Computed values

La2O3 (lanthanum oxide) (P6/mmm, no. 191), biaxially strained by +2% in the (0001) plane, cell otherwise fixed; GGA-PBEsol; min. optical phonon freq. at Γ (imag. as negative) 58.90 cm-1; one-third of the trace of the high-frequency dielectric tensor 3.691; directionally averaged long-wavelength refractive index 1.921 [experiment: unstrained La2O3 (P-3m1): electronic permittivity = 4 (refractive index squared), refractive index = 1.89 (at 2000 nm)]
Sr2CuCrF9 (P21); PBE+U; net magnetization 0.15 Bohr magnetons per atom
Sc2O3 (scandium oxide) (C2/m, no. 12); r²SCAN; atomic volume 12.0 Å³/atom [experiment: Sc2O3 (Ia-3): volume = 11.96 Å³/atom (diffraction)]
Al2O3 (C2/c); GGA-PBE; atomic volume 11.9 Å³/atom [experiment: Al2O3 (R-3c): volume = 8.49 Å³/atom (diffraction)]
BaLu2Ni2O7 (C2/m, no. 12); r²SCAN; net magnetization 0.17 Bohr magnetons per atom
IrSi2 (Fm-3m, no. 225), uniaxial [001] strain of -2.4%; r²SCAN; density 9.020 g/cm^3; ⟨dNN⟩ 2.459 Å; minimum distance from Si to its nearest neighbors 2.459 Å; d_max from Si to its first coordination shell 2.459 Å; mean ε_trans 1.143 %
WC (Fm-3m), on the lattice of TaC; r2SCAN+SOC; bulk modulus K 285 GPa [experiment: unstrained WC (WC type, P-6m2): bulk modulus = 384 GPa]
Ti2Pt2GeSi (P-4m2, no. 115), biaxially strained by +1.5% in the (001) plane, cell otherwise fixed; GGA-PBEsol; strain energy 8.351 meV/atom; average in-plane stress (tensile positive) 5.283 GPa